Computed values

Crystal, Space group, Case, Functional, Remark, Result, observed
monoclinic cadmium metastannate, "C2/m, no. 12", "neutral antisite Sn on the Cd sublattice, supercell of 30 atoms", HSE06@PBE, doubtful, computed widest DOS gap near the Fermi level EF 1.422 eV, undoped CdSnO3 (Pnma): band gap = 3.0 eV (powder)
monoclinic In4GaAs2Sb3, "Cm, no. 8", -, PBEsol, -, average distance between As and its 4 nearest neighbours 2.632 Å, -
alpha-cristobalite-like carbon dioxide, -, "Sb atom occupying a C lattice site, with 25% antimony", r2SCAN, -, lattice parameter a 4.220 Å; c lattice constant 6.727 Å; average bond length at the dopant site (4 nearest neighbors) 2.019 Å; change in cell volume per atom 31.35 %, -
ZrSi4GeN8, I-4, "neutral Ge-on-Si antisite, 28-atom cell", r2SCAN, -, average nearest-neighbor outward relaxation at the defect site 0.096 Å; maximum host-atom displacement Δr_max 0.134 Å, -
hexagonal ZrSiC2(10-10) slab, "P6_3mc, no. 186", 5.7 Å slab, MACE-MPA-0 (machine-learned potential), -, surface energy 0.88 J m-2, -
TiTa, Cmmm, "(010) surface, 4.6 Å film", PBE, -, vacuum work function 4.42 eV, -
β-LiPb(110) slab, -, 7.4 Å slab, PBEsol, -, surface energy 0.55 J m-2, -
rhombohedral tantalum(IV) sulfide, "R-3m, no. 166", "ultrathin sheet, N = 2 layers", optB88-vdW, doubtful: it includes the strain energy of another functional's geometry, cleavage energy 0.39 J m-2, -
rhombohedral CoNiSi4, "R-3m, no. 166", "neutral antisite Ni on the Co sublattice, 24-atom supercell, referenced to the pure elements", PET-OMat-S (machine-learned potential), -, E_f 0.30 eV, -
GaAlO3, R-3, "neutral Al vacancy, 40-atom cell, from the pure elements", MACE-MPA-0 (machine-learned potential), -, E_f 12.04 eV, -
monoclinic WSSe, "Cm, no. 8", "ultrathin sheet, 1 layer thick", HSE06@PBE, -, computed direct band gap 2.360 eV, "WSSe (alloy, P63/mmc): optical gap = 1.77 eV (1 layer, micro-photoluminescence peak)"
NaAs, P212121, "(100) surface, 14.8 Å film", HSE03, "doubtful: the step to a band edge, which was taken from another method's bands, may not hold here", E_vac − E_CBM 3.74 eV, -